First-principles data

## rhombohedral SnB$_2$TiO$_6$ in R-3, rhombohedral
revTPSS results
energy of formation: -2.31 eV/atom

## Ca2Bi2AlBO8 in Cm
r2SCAN meta-GGA results
energy of formation: -2.38 eV/atom

## rhombohedral ZrSe$_2$ in R-3m, rhombohedral, +0.75% biaxial strain in the (0001) plane
HSE06+D3 results
volume: 27.0 Å³/atom

## LuSbI6 in C2, -1% biaxial strain in the (001) plane
r2SCAN+D3(BJ) results
volume: 41.3 Å³/atom

## orthorhombic TiTe$_2$ in Pbcn, orthorhombic
r2SCAN meta-GGA results
energy of formation: -0.73 eV/atom
measured: TiTe2 (P-3m1): formation enthalpy = -50.9 kcal/mol, or -0.736 eV/atom

## MgCu2ZrTe4 in I-42m
r2SCAN meta-GGA results
energy of formation: -0.55 eV/atom

## LaNi2Ga in R-3m, on the lattice of LaNi2Si
r2SCAN meta-GGA results
resistivity from phonons at 300 K (in the basal plane): 23.11 μΩ cm
resistivity from phonons at 300 K (along c): 54.63 μΩ cm
electron-phonon coupling constant λ: 0.738
electrons' mean free path at 300 K: 3.840 nm

## KGeO6I in P312, -1.2% uniaxial strain along [1-100]
r2SCAN meta-GGA results
static permittivity: 6.9

## orthorhombic Ta$_5$Zr in Cmmm, orthorhombic
DFT (PBEsol) results
volume: 18.3 Å³/atom

## RhNiSi4 in R-3m
r2SCAN meta-GGA results
resistivity from phonons at 300 K (in the basal plane): 12.47 μΩ cm
resistivity from phonons at 300 K (along c): 16.02 μΩ cm
electron-phonon coupling constant λ: 0.321
electrons' mean free path at 300 K: 14.16 nm

## L12 Rh$_3$Ti, +3% uniaxial strain along [111], other dimensions held
r2SCAN meta-GGA results
density of states within about 0.2 eV of the Fermi level: 0.895 states/eV per atom
mean Fermi velocity: 4.140 10⁵ m/s
energy relative to the unstrained cell: 18.02 meV/atom
uniaxial stress, positive in tension: 13.16 GPa

## D022 Al$_3$Ta
DFT-LDA results
lowest optical phonon at the zone centre (negative if imaginary): 162.0 cm⁻¹

## cubic Cd$_2$Ge in Fm-3m, cubic
r2SCAN+D3(BJ) results
volume: 22.8 Å³/atom

## tetragonal AlZnBO$_4$ in I-4, tetragonal, -0.8% biaxial strain in the (001) plane
DD-r2SCANH results
calculated band gap: 8.12 eV

## HgZn3SeTe3 in Pmm2, +3.38% shear strain between [100] and [010]
DFT-LDA results
energy relative to the unstrained cell: 1.444 meV/atom
shear stress: 0.501 GPa

## tetragonal Y$_3$Ca in P4/mmm, tetragonal
SCAN results
density of states within about 0.2 eV of the Fermi level: 1.625 states/eV per atom
mean Fermi velocity: 1.951 10⁵ m/s
energy relative to the P-6m2 structure: 30.14 meV/atom

## cubic HgCa$_2$Ge in Fm-3m, cubic
HISS+SOC results
calculated band gap: 0.20 eV

## trigonal ZnTe in P-3m1, trigonal
PBE0 results
calculated smallest direct gap: 2.328 eV
measured: ZnTe (F-43m): band gap = 2.39 eV (2 K)

## rhombohedral AlGa$_4$BN$_6$ in R3, rhombohedral
DFT (PBEsol) results
static permittivity: 10.3

## tetragonal NbKO$_3$ in P4mm, tetragonal
HSE06 hybrid DFT results
volume: 13.0 Å³/atom
measured: volume = 12.98 Å³/atom (diffraction)

## zinc-blende AlP in F-43m, +2% uniaxial strain along [110]
r2SCAN meta-GGA results
calculated band gap: 1.78 eV
measured: unstrained AlP (F-43m): band gap = 2.45 eV (300 K, indirect absorption edge)

## Ti2Pd3 in C2/m
DFT (PBEsol) results
lowest optical phonon at the zone centre (negative if imaginary): 121.0 cm⁻¹

## tetragonal GaInAu$_2$Te$_4$ in I-42m, tetragonal
PET-OMat-S (machine-learned potential) results
energy of formation: -0.24 eV/atom

## In4AlP3Sb2 in Imm2
r2SCAN meta-GGA results
remark: without LO-TO splitting
top optical phonon: 364 cm-1

## orthorhombic AlGaZn$_2$La in Imm2, orthorhombic
HSE06 hybrid DFT results
energy of formation: -0.54 eV/atom

## tetragonal Al$_6$P$_5$As in P-4m2, tetragonal
PET-OMAD-S (machine-learned potential) results
energy of formation: -0.54 eV/atom

## Pd2Si3 in P63/mmc, -1.2% uniaxial strain along [0001]
DFT (PBEsol) results
density of states within about 0.2 eV of the Fermi level: 0.271 states/eV per atom
energy relative to the unstrained cell: 1.495 meV/atom
uniaxial stress, positive in tension: -2.604 GPa

## tetragonal K$_2$TeCl$_4$ in I4/mmm, tetragonal
DFT-LDA results
volume: 27.9 Å³/atom

## trigonal Ag$_3$Te$_2$ in P-3m1, trigonal
r2SCAN meta-GGA results
phonon-limited resistivity at 300 K: 34.3 μΩ cm

## D022 Ni$_3$V in I4/mmm, tetragonal
DFT (PBEsol) results
remark: without LO-TO splitting
top optical phonon: 279 cm-1

## tetragonal SnPt$_2$Rh in P4/mmm, tetragonal
HSE06 hybrid DFT results
elastic Debye temperature: 321.6 K

## tetragonal TiSiC$_2$ in P-4m2, tetragonal
WC results
hole mass (harmonic mean over directions): 1.201 m_e